Calculated properties

[r²SCAN] Nb2N3 (Immm): K0 = 263 GPa [experiment: Nb2N3 (Pnma): bulk modulus = 300 GPa (compression in a diamond anvil cell)]
[HSE] Sr4AcAsSe4 (I4/m): theoretical lowest direct bandgap = 1.52 eV, theoretical fundamental gap including spin–orbit effects = 1.51 eV
[r2SCAN+rVV10] Sr3Bi2O (Cmcm), (130) facet: surface formation energy = 0.60 J m-2
[r²SCAN] TaCoSi (F-43m): rigidity modulus = 126 GPa, E = 317 GPa